Within MACE-MPA-0+D3(BJ) (machine-learned potential), NaZnCO3F (P-6m2) (at a pressure of 4 GPa) is found to have a volume of 11 Å³ per atom.

C11b tungsten disilicide ([001] axis strained by -3.6%, remaining dimensions unchanged) was studied in r2SCAN+SOC, where its calculated band gap equals 0.0 eV. As measured, WSi2 (hexagonal, P6222) has a band gap of 0.4 eV (film, from temperature dependence of resistivity, resistivity versus temperature).

Within DFT (PBEsol), Hf2GeSiTe2 (P-4m2) ((001) in-plane biaxial strain of +3%, no out-of-plane cell relaxation) is found to have a direction-averaged in-plane stress σip (positive for tension) of 6.532 GPa.

Within MACE-MPA-0 (machine-learned potential), silver nitrate (R-3c) (remark: doubtful: it relaxed to a cell whose proportions differ from the given one's by over 8%) is found to have a volume of 14 Å³ per atom. As measured, AgNO3 (Pbca) has a volume of 12.97 Å³/atom (diffraction).

Within DFT (PBE), α-zinc phosphide (-2% [110] uniaxial strain) is found to have a volume of 19 Å³ per atom. In the lab, unstrained Zn3P2 (P42/nmc) shows a volume of 18.59 Å³/atom (diffraction).

the niobium molybdenum sulfide NbMo3S8 (P-6m2) was studied in DFT (LDA) (remark: doubtful: it includes the strain energy of another functional's geometry), where its ΔHf equals -1.1 eV atom⁻¹.

cadmium sulfide (P6_3mc) ((10-10) in-plane biaxial strain of +1.5%, no out-of-plane cell relaxation) was studied in DFT (PBEsol), where its nearest-neighbor distance averaged over all atoms equals 2.548 Å, its shortest Cd–neighbor distance in the first coordination shell equals 2.548 Å and its first-shell Cd bond distance (max.) equals 2.554 Å.

Within DFT (PBE), intermetallic RuCuGa4 (Pmmm) ((001) in-plane biaxial strain of +1.5%, no out-of-plane cell relaxation) is found to have an electronic density of states near the Fermi level (within about 0.2 eV) of 0.362 states/eV per atom.

MoReTe4 (P-6m2) was studied in DFT (LDA), where its electronic density of states near the Fermi level (within about 0.2 eV) equals 0.611 states/eV per atom and its largest on-site spin moment equals 0.000 μB.

Within PET-OMAD-S (machine-learned potential), a 2D sheet of GeSnS2Se2 (biaxially strained in plane by -1.2%) is found to have a lowest optical phonon frequency at Γ (imaginary shown as negative) of 74.12 cm-1.

Within PET-OMAD-S+D3(BJ) (machine-learned potential), the platinum tin niobium sulfide PtSn2Nb2S10 (Cm) (+3% shear deformation between [001] and [010]) is found to have an E(ε) − E(0) of 2.112 meV/atom and a shearing stress (τ) of 1.112 GPa.

Pt2Ni2SiGe3 (Pm) (+3% biaxial strain in the (010) plane) was studied in DFT (PBEsol), where its electronic density of states near the Fermi level (within about 0.2 eV) equals 0.319 states/eV per atom, its E(ε) − E(0) equals 13.97 meV/atom and its direction-averaged in-plane stress σip (positive for tension) equals 4.766 GPa.

GeBi3SbS7 (P3m1) was studied in DFT (LDA), where its volume equals 23 Å³ per atom.

hexagonal Ge2Bi2Te5 (P-3m1) was studied in GW (G0W0@PBE), where its calculated band gap equals 0.9 eV.

intermetallic RuNiCo2 (R3m) was studied in MACE-MPA-0 (machine-learned potential), where its lowest optical phonon frequency at Γ (imaginary shown as negative) equals 92.28 cm-1.

Within MEAM (force field), aluminum nitride (P6_3/mmc) (starting from the NiAs-type structure) is found to have a Debye temperature (elastic) of 985.8 K. In experiments on AlN (P63mc), the Debye temperature is 1150 K (298 K).

Within DFT (r2SCAN), TiHfCN (P4/mmm) ([001] axis strained by +1.6%, remaining dimensions unchanged) (remark: without LO-TO splitting) is found to have a maximum zone-center phonon frequency (no LO-TO splitting) of 600 cm-1.

Within RPBE, ferrite (iron) is found to have an elastic constant C12 of 131.7 GPa, an elastic constant C44 of 84.06 GPa and a largest on-site spin moment of 2.281 μB. In the lab, Fe (Im-3m) shows a C12 of 135 GPa (bcc), a C44 of 116 GPa (α (ferrite), single crystal) and an ordered moment of 2.22 μB (bcc, for Fe, polarised neutron diffraction).

the nickel zinc germanide Ni3Zn3Ge2 (Pm) was studied in DFT (LDA) (remark: doubtful: it includes the strain energy of another functional's geometry), where its ΔHf equals -0.1 eV atom⁻¹.

cubic YSn3 (-1.2% [111] uniaxial strain) was studied in optB88-vdW, where its ⟨vF⟩ equals 6.654 10⁵ m/s, its E(ε) − E(0) equals 0.567 meV/atom and its applied uniaxial stress (σ > 0 for tension) equals -0.629 GPa.

zirconium tetraiodide (P-43m) was studied in r2SCAN+D3(BJ), where its lowest optical phonon frequency at Γ (imaginary shown as negative) equals 36.38 cm-1.

Ti3Ta3C4Si2 (P3m1) was studied in SevenNet-l3i5 (machine-learned potential), where its volume equals 13 Å³ per atom.

ZrSi2Ge3 (I-4m2) was studied in DFT (PBEsol), where its volume equals 23 Å³ per atom.

Zn2GeSiN4 (Pc) (-1.5% uniaxial strain along [001]) was studied in DFT (LDA), where its effective mass of electrons equals 0.27 m0.

NbHfSe2Te2 (P-6m2) (at a pressure of 3 GPa) was studied in DFT (r2SCAN), where its electronic density of states near the Fermi level (within about 0.2 eV) equals 0.604 states/eV per atom.

Within hybrid DFT (HSE06), the molybdenum titanium telluride MoTiTe4 (P4/mmm) (+1.5% (001) biaxial strain) is found to have a magnetization M of 0.5 μB/atom.

Zr4N4SO (Cm) was studied in SCAN, where its effective mass of electrons equals 0.68 m0.

Within DFT (PBEsol), the lithium aluminum tantalum oxide Li4AlTaO6 (Amm2) (+1.5% (100) biaxial strain) is found to have a cell parameter a of 3.934 Å, a b of 10.48 Å, a lattice parameter c of 6.269 Å, a mass density of 4.261 g/cc, a nearest-neighbor distance averaged over all atoms of 1.878 Å and a shortest Li–neighbor distance in the first coordination shell of 1.950 Å.

Within PBE+D3(BJ), Al4Se3S (P3m1) (cell parameters taken from Ga4Se3S) is found to have a nearest-neighbor distance averaged over all atoms of 2.426 Å and an Al-site bond length averaged over the 4 nearest neighbours of 2.458 Å.

Within DFT (PBEsol), Pb3S2Se (Immm) (+0.75% [100] uniaxial strain) (remark: without LO-TO splitting) is found to have a maximum zone-center phonon frequency (no LO-TO splitting) of 202 cm-1.

MgFeCr4O8 (Imm2) (-1.5% uniaxial strain along [100]) was studied in DFT (PBE), where its cell parameter a equals 5.881 Å, its b equals 5.993 Å, its lattice parameter c equals 8.343 Å, its mass density equals 4.699 g/cc, its nearest-neighbor distance averaged over all atoms equals 1.981 Å and its shortest Fe–neighbor distance in the first coordination shell equals 1.969 Å.

the zirconium niobium carbide Zr3NbC4 (R-3m) was studied in DFT (PBEsol), where its volume equals 12 Å³ per atom.